{"formula": "magnesite (MgCO3)", "xc": "AM05", "calculated bandgap energy [eV]": 5.0}
{"formula": "AlCoRhMn", "sg": "F-43m", "xc": "LDA", "calculated bandgap energy [eV]": 0.0}
{"formula": "Ca3Sc3Si2TaO14", "sg": "P321", "xc": "rSCAN", "calculated bandgap energy [eV]": 5.0}
{"formula": "P", "sg": "R-3m", "xc": "r²SCAN+D3(BJ)", "calculated bandgap energy [eV]": 2.5, "experimental value": "P (black phosphorus): band gap 0.3 eV (layered)"}
{"formula": "Nb3B4", "sg": "Immm", "case": "applied [010]–[100] shear of +3%", "xc": "LDA", "calculated bandgap energy [eV]": 0.0, "experimental value": "unstrained Nb3B4 (Immm): band gap 0 eV (metallic, no gap)"}
{"formula": "Na2SiMoN4", "sg": "I-4", "case": "ε_biax = +4.5% in the (001) plane, all other strains zero", "xc": "r2SCAN", "calculated bandgap energy [eV]": 2.6}
{"formula": "Ga2Pt2ScIn", "sg": "P-3m1", "case": "under 2.5 GPa", "xc": "HSE06", "calculated bandgap energy [eV]": 0.0}
{"formula": "Ca8Te3SeF8", "sg": "C2/m", "xc": "HSE06", "calculated bandgap energy [eV]": 2.5}
{"formula": "Ru5NbGe4", "sg": "P4/mmm", "case": "in the unit cell of NbRu5Si4", "xc": "HSE06", "calculated bandgap energy [eV]": 0.0}
{"formula": "NiPdCoSi6", "sg": "P3m1", "xc": "HSE12s", "calculated bandgap energy [eV]": 0.0}
{"formula": "Ag", "sg": "Im-3m", "case": "at 5 GPa", "xc": "LDA", "calculated bandgap energy [eV]": 0.0, "experimental value": "Ag (Fm-3m) at ambient pressure: band gap 0 eV (a metal, no gap)"}
{"formula": "MnAgK2Br6", "sg": "C2/m", "case": "FM state", "xc": "HSE06", "calculated bandgap energy [eV]": 0.0}
{"formula": "Hg4CdMgSe2Te4", "sg": "C2", "xc": "r²SCAN+rVV10", "calculated bandgap energy [eV]": 1.2}
{"formula": "Sn2PdSr", "sg": "Cmcm", "xc": "HSE06", "calculated bandgap energy [eV]": 0.0}
{"formula": "Nb2ZrCaO8", "sg": "I-4m2", "case": "applied [110]–[001] shear of +3%", "xc": "HSE06", "calculated bandgap energy [eV]": 4.8}
{"formula": "Pt2TiY", "sg": "P4/mmm", "xc": "MS2", "calculated bandgap energy [eV]": 0.0}
{"formula": "LaSeF", "sg": "P63/mmc", "case": "ε_biax = +2% in the (0001) plane, all other strains zero", "xc": "HSE06@PBE", "calculated bandgap energy [eV]": 2.8, "experimental value": "unstrained LaSeF (P63/mmc): band gap 2.81 eV (powder, diffuse reflectance)"}
{"formula": "Ni2SiO4 spinel", "case": "ε_biax = +3% in the (001) plane, all other strains zero", "xc": "PBEsol+DMFT", "calculated bandgap energy [eV]": 5.5}
{"formula": "BaTeCl6", "sg": "C2", "xc": "DD-r²SCANH", "calculated bandgap energy [eV]": 3.6}
{"formula": "pyrite-type PdSe2", "case": "uniaxial [010] strain of +2%", "xc": "PBEsol", "calculated bandgap energy [eV]": 0.0, "experimental value": "PdSe2 (orthorhombic, Pbca): band gap 0.4 eV (polycrystal, thermal gap, p-type)"}
{"formula": "MnBa2Se4", "sg": "Fmmm", "xc": "r2SCAN", "remark": "not the ground state", "calculated bandgap energy [eV]": 0.0}
{"formula": "D019 GaFe3", "sg": "P63/mmc", "case": "ε = +2% along [0001], all other strain components zero", "xc": "LDA", "calculated bandgap energy [eV]": 0.0}
{"formula": "Sn4Pd2Ni", "sg": "Cm", "case": "biaxial ε∥ = -3%, (010) plane", "xc": "HSE06", "calculated bandgap energy [eV]": 0.0}
{"formula": "VBaNaF6", "sg": "P312", "case": "biaxial ε∥ = +0.5%, (0001) plane", "xc": "r²SCAN+SOC", "calculated bandgap energy [eV]": 1.1}
{"formula": "MnSn2Te4", "sg": "C2/m", "case": "parallel spin alignment", "xc": "PBEsol", "calculated bandgap energy [eV]": 0.0}
{"formula": "AgPt2Cr", "sg": "P4/mmm", "xc": "PBEsol+DMFT", "calculated bandgap energy [eV]": 0.0}
{"formula": "Co2Si3", "sg": "P-3m1", "case": "in the unit cell of Co2Al3", "xc": "WC", "calculated bandgap energy [eV]": 0.0}
{"formula": "SnSi3O8", "sg": "C2", "case": "ε_biax = +4.5% in the (001) plane, all other strains zero", "xc": "PBEsol", "remark": "doubtful: the cells may differ in a second way, such as a distortion that only some of them made, so their differences needn't come from the stated change", "calculated bandgap energy [eV]": 3.6}
{"formula": "Sc2TaNbO8", "sg": "P2", "case": "on the lattice of Lu2TaNbO8", "xc": "optB88-vdW", "calculated bandgap energy [eV]": 3.3}
{"formula": "Cd3MgTe4", "sg": "P21/m", "xc": "revTPSS", "calculated bandgap energy [eV]": 0.0}
{"formula": "Ni2Mo2W", "sg": "I4mm", "case": "uniaxial [001] strain of -2.4%", "xc": "LDA", "calculated bandgap energy [eV]": 0.0}
{"formula": "SnAg2BaSe2Te2", "sg": "Fmm2", "xc": "HSE06", "calculated bandgap energy [eV]": 0.8}